Calculated properties

| Formula | Space group | Method | Calculated Eg [eV] | experiment |
|---|---|---|---|---|
| Fr2NaLuI6 | Fm-3m | HSE06 | 4.44 | - |
| Na2AgPdF6 | P1 | HSE06 | 1.63 | - |
| Li4CuNpO6 | C2, monoclinic | HSE06 | 2.99 | - |
| CsCeCl5 | C2/c, monoclinic | HSE06 | 2.92 | - |
| cubic NpP2O7 | - | HSE06 | 3.79 | - |
| C14H8Cl5O3PS | P-1, triclinic | r2SCAN+rVV10 | 3.67 | - |
| Tl3CeY2Te6 | C2/m, monoclinic | HSE06 | 1.12 | - |
| Hf2Se3S | P-3m1 | HSE06 | 1.23 | Hf2Se3S (alloy, P-3m1): band gap = 1.35 eV (300 K, optical absorption edge) |
| RbRe2O4F7 | P2/c | r2SCAN+rVV10 | 3.62 | - |
| TlCeCuS3 | Cmcm, orthorhombic | r2SCAN | 0.76 | - |
| C16H19CrS2 | P-1, triclinic | HSE06 | 3.19 | - |
| TlIn3F10 | Pmma, orthorhombic | r2SCAN | 4.28 | - |
| CrNbO4 | Pbcn, orthorhombic | r2SCAN+U | 2.16 | CrNbO4 (alloy, P42/mnm): band gap = 2.39 eV (UV-vis diffuse reflectance) |
| BaNbO2N | P4/mmm, tetragonal | r2SCAN | 0.24 | BaNbO2N (alloy, Pm-3m): band gap = 1.8 eV (optical absorption edge) |
| HfNi5Si | P4/mmm, tetragonal | HSE06 | 0.00 | - |
| LaAuS2 | Pc | HSE06 | 2.57 | - |
| K2GeSe3 | P-1, triclinic | r2SCAN+rVV10 | 2.03 | - |
| Ag3CrF7 | Cm, monoclinic | HSE06 | 0.85 | - |
| RbSeH·H2O | Cmc21, orthorhombic | HSE06 | 4.09 | - |
| MnRu4Al3 | Pmmm, orthorhombic | r2SCAN | 0.00 | - |
| AgUI6 | P-31m, trigonal | HSE06 | 1.47 | - |
| SnNTe | P21/c, monoclinic | r2SCAN+rVV10 | 0.74 | - |
| Li2EuSiO4 | I-42m, tetragonal | HSE06 | 3.09 | - |
| Ca2Ni2Si | Immm | HSE06 | 0.00 | - |
| Ca3V10O25 | P1 | HSE06 | 1.72 | - |
| LaMnSbO | P4/nmm, tetragonal | HSE06 | 1.23 | - |
| K5HF4 | R-3m, rhombohedral | HSE06 | 4.64 | - |
| CoRhAsO6 | P-31c, trigonal | r2SCAN+U | 0.00 | - |
| Co2SeS | P2, monoclinic | HSE06 | 0.98 | - |
| Rb4BiNp3S8 | R-3m | HSE06 | 1.61 | - |
| FrAlP2S7 | C2, monoclinic | HSE06 | 3.69 | - |
| CsYTiSe4 | P21/m, monoclinic | r2SCAN+rVV10 | 1.94 | - |